Simulation summary

At the r2SCAN meta-GGA level, hexagonal Ag2O (P-3m1) (-1% uniaxial strain along [11-20]) shows a V/N of 14.2 Å³ per atom. In the lab, unstrained Ag2O (Pn-3m) shows a volume of 17.50 Å³/atom (diffraction). At the PET-OMAD-S (machine-learned potential) level, L12 Pd₃Au (Pm-3m, cubic) (+2% biaxial strain in the (110) plane) shows a V/N of 15.4 Å³ per atom. According to DFT (PBEsol), monoclinic AlBP₂ (Cm, monoclinic) has a V/N of 16.6 Å³ per atom. According to revPBE, tetragonal KAlF₄ (I-4m2, tetragonal) has a V/N of 18.7 Å³ per atom. Measurements on KAlF4 (P4/mbm) find a volume of 13.05 Å³/atom (diffraction). At the DFT (PBE) level, rhombohedral Ru₄SiGe₃ (R3, rhombohedral) shows a V/N of 14.3 Å³ per atom. According to rSCAN, rhombohedral GaP (R-3m, rhombohedral) has a V/N of 20.6 Å³ per atom. In the lab, GaP (F-43m) shows a volume of 20.24 Å³/atom (diffraction). At the DFT (PBE) level, Mg3ZnO4 (Cmmm) shows a V/N of 9.9 Å³ per atom. According to SevenNet-l3i5 (machine-learned potential), C14 Laves phase TiFe2 (P63/mmc) (+1.2% uniaxial strain along [0001]) has a V/N of 12.6 Å³ per atom. Measurements on unstrained TiFe2 (P63/mmc) find a volume of 13.00 Å³/atom (diffraction). According to DFT (PBE), Cs2TlGaCl6 (Fm-3m) has a V/N of 33.3 Å³ per atom. At the DFT (PBEsol) level, orthorhombic Sc₃AlN₄ (Cmmm, orthorhombic) shows a V/N of 10.5 Å³ per atom. According to DFT (PBEsol), orthorhombic CsRbGa₂BrCl₅ (Imm2, orthorhombic) has a V/N of 28.1 Å³ per atom. At the DFT (PBE) level, monoclinic CsCrP₂Te₇ (C2, monoclinic) (-1% uniaxial strain along [100]) shows a V/N of 40.1 Å³ per atom. At the rSCAN level, orthorhombic Ni₃Sn (Pmmn, orthorhombic) shows a V/N of 12.5 Å³ per atom. In experiments on Ni3Sn (Fm-3m), the volume is 13.37 Å³/atom (diffraction). At the DFT (PBE) level, rhombohedral CdScInO₄ (R3m, rhombohedral) (-1.5% uniaxial strain along [0001]) shows a V/N of 14.1 Å³ per atom. At the DFT-LDA level, orthorhombic CoAgO₄ (Amm2, orthorhombic) shows a V/N of 9.7 Å³ per atom. At the DFT-LDA level, Ni shows a V/N of 10.1 Å³ per atom. Experiment gives it a volume of 10.94 Å³/atom (diffraction). At the PET-MAD-S 1.6 (machine-learned potential) level, δ-MoN (P6₃mc, hexagonal) shows a V/N of 10.1 Å³ per atom. Measurements on it find a volume of 10.01 Å³/atom (diffraction). At the PET-OMat-S (machine-learned potential) level, orthorhombic Fe₂Co₃Au₃ (Pmmm, orthorhombic) (at 4 GPa) shows a V/N of 13.5 Å³ per atom. According to vdW-DF-C09, rhombohedral AgNbP₂ (R-3m, rhombohedral) has a V/N of 16.8 Å³ per atom. At the SevenNet-0 (machine-learned potential) level, tetragonal BaSrIrO₄ (I4mm, tetragonal) shows a V/N of 15.1 Å³ per atom. At the PET-MAD-S 1.6 (machine-learned potential) level, clinopyroxene-type LiVO₃ (-3% uniaxial strain along [001]) shows a V/N of 11.5 Å³ per atom. At the DFT (PBEsol) level, rhombohedral In (R-3m, rhombohedral) shows a V/N of 26.1 Å³ per atom. Experimentally, In (I4/mmm) has a volume of 25.49 Å³/atom (diffraction). At the PET-OMAD-S (machine-learned potential) level, Ni3Sn4 (C2/m) (+0.5% biaxial strain in the (001) plane) shows a V/N of 17.5 Å³ per atom. Measurements on unstrained Ni3Sn4 (C2/m) find a volume of 17.86 Å³/atom (diffraction). According to PBEsol+U, orthorhombic TiSiO₄ (Cmmm, orthorhombic) has a V/N of 9.2 Å³ per atom.